| compound | symmetry | system | functional | remark | result | experimental value |
|---|---|---|---|---|---|---|
| MnSb | Cmcm | - | GGA-PBEsol | - | magnetization M 1.43 Bohr magnetons per atom | MnSb (NiAs type, P63/mmc): saturation moment per atom 1.8 μB |
| Mo8V | I4/mmm | +2.4% equibiaxial strain in (001), other strain components zero | BEEF-vdW | - | density of states within about 0.2 eV of the Fermi energy 0.604 states/eV per atom; E_strain 30.71 meV atom⁻¹; mean in-plane normal stress in the tension-positive convention 12.53 GPa | - |
| anorpiment (As2S3) | - | - | r2SCAN+D3(BJ) | - | V/N 24.6 Å³ per atom | volume 24.42 Å³/atom (diffraction) |
| Bi2Sc6SbTe3 | C2/m | - | DFT-LDA | - | density of states within about 0.4 eV of the Fermi energy 0.588 states/eV per atom | - |
| In6P3AsSb2 | P3m1 | - | r2SCAN+D4 | - | V/N 28.9 Å³ per atom | - |
| alpha-PbO2 | - | +0.8% axial strain in the [001] direction | PET-OMAD-S (machine-learned potential) | - | E_strain 0.313 meV atom⁻¹; uniaxial stress σ (positive in tension) 0.898 GPa | - |
| ordered Sn0.5Ge0.5Se | C2 | - | GGA-PBEsol | - | computed energy gap 0.00 eV | - |
| Co2PtPd | P4/mmm | no spin | r2SCAN meta-GGA | - | density of states within about 0.4 eV of the Fermi energy 2.086 states/eV per atom | - |
| Mn2HgGa | P4/mmm | on the lattice of Mn2ZnGa | r2SCAN meta-GGA | - | density of states within about 0.2 eV of the Fermi energy 0.499 states/eV per atom; mean Fermi velocity ⟨vF⟩ 4.488 10⁵ m/s; degree of spin polarisation around EF -30.30 %; maximum local spin moment 3.079 Bohr magnetons | - |
| MnTa2Se4 | C2/m | - | r2SCAN meta-GGA | doubtful: it includes the strain energy of another functional's geometry | formation energy from the elements -0.88 eV per atom | - |
| Mg3Ga2NiLu3 | P-62m | - | PET-OMat-S (machine-learned potential) | - | shear modulus (VRH average) 33.17 GPa; Hill-averaged Young's modulus 84.93 GPa; elastic tensor component C11 103.1 GPa; elastic tensor component C12 30.41 GPa; elastic tensor component C13 58.42 GPa; elastic tensor component C33 79.07 GPa | - |
| Pb2SnSeTe2 | Immm | - | r2SCAN meta-GGA | - | effective mass of electrons 0.14 mₑ | - |
| Ir2NpSi2 | P4/nmm | - | HSE06 hybrid DFT | not the ground state | computed energy gap 0.00 eV | - |
| Ca3Mg | Cmcm | +1.5% uniaxial strain along [001] | MEAM (force field) | - | E_strain 0.783 meV atom⁻¹; uniaxial stress σ (positive in tension) 0.437 GPa | - |
| Nb2SnO6 | C2/c | - | r2SCAN+rVV10 | - | E_onset (α = 10 μm⁻¹) 2.487 eV; power reflection coefficient at 589 nm 25.08 %; optical constant n at 589 nm 2.994; 589 nm extinction coefficient 0.183; optical constant n at 193 nm 1.965; 193 nm extinction coefficient 1.624 | - |
| B2PAs | P3m1 | +1.2% (0001) biaxial strain | GFN1-xTB (tight binding) | - | V/N 12.8 Å³ per atom | - |
| PbPd5As | P4/mmm | - | HSE06 hybrid DFT | doubtful: it includes the strain energy of another functional's geometry | formation energy from the elements -0.56 eV per atom | - |
| SnCo2La2 | R-3m | - | rev-vdW-DF2 | - | density of states within about 0.2 eV of the Fermi energy 1.053 states/eV per atom | - |
| PbGaPt2Mg4 | P-6m2 | constrained to the Mg4Pt2GaGe lattice | DFT-LDA | - | density of states within about 0.2 eV of the Fermi energy 0.162 states/eV per atom | - |
| MgLa4Sr | P4/mmm | - | MACE-MPA-0 (machine-learned potential) | - | formation energy from the elements 0.00 eV per atom | - |
| V3TaO8 | R-3 | - | MACE-MPA-0 (machine-learned potential) | doubtful: it relaxed to a cell whose proportions differ from the given one's by over 8% | V/N 10.0 Å³ per atom | - |
| ordered Hg0.4Cd0.6S0.8Te0.2 | R3m | +1.5% (10-10) biaxial strain | vdW-DF | - | computed energy gap 0.00 eV | - |
| Cs2Rh2NiS4 | Cmcm | - | PET-OMat-S (machine-learned potential) | - | transverse elastic wave velocity in the polycrystal 1.151 km s⁻¹; θD from the mean sound velocity 130.3 K | - |
| GaLiPdBa | R3m | - | r2SCAN meta-GGA | - | density of states within about 0.2 eV of the Fermi energy 0.722 states/eV per atom; mean Fermi velocity ⟨vF⟩ 3.590 10⁵ m/s; shear modulus (VRH average) 12.64 GPa; Hill-averaged Young's modulus 34.46 GPa; elastic tensor component C11 82.09 GPa; elastic tensor component C12 46.51 GPa | - |
| LaCu2BiO2Se2 | P4mm | - | r2SCAN+SOC | - | effective mass of electrons 0.24 mₑ | - |
| TiCs3F6 | I4/mmm | - | GGA-PBEsol | - | maximum local spin moment 0.886 Bohr magnetons | - |
| Zn6NiIrBa2 | R-3m | - | BEEF-vdW | - | density of states within about 0.2 eV of the Fermi energy 0.389 states/eV per atom | - |
| Cu3Pd5 | I4mm | - | r2SCAN+D3(BJ)-ATM | - | V/N 13.6 Å³ per atom | - |
| SnCo2Ni5 | I4/mmm | at 10 GPa | HSE06 hybrid DFT | - | density of states within about 0.2 eV of the Fermi energy 0.350 states/eV per atom; degree of spin polarisation around EF -34.30 %; maximum local spin moment 2.224 Bohr magnetons | - |
| MnCoO2F2 | Cmmm | - | HSE06 hybrid DFT | not the ground state; doubtful | computed energy gap 0.77 eV | - |
| ordered Mg0.5Zn0.5Se0.5Te0.5 | Cc | - | PET-OMAD-S (machine-learned potential) | - | V/N 27.2 Å³ per atom | - |
| TiO2(B) | C2/m | -0.5% uniaxial strain along [100] | r2SCAN meta-GGA | - | effective mass of electrons 2.10 mₑ | unstrained TiO2 (anatase, I41/amd): electron mass 1 m_e (smallest effective mass, slightly oxygen-deficient) |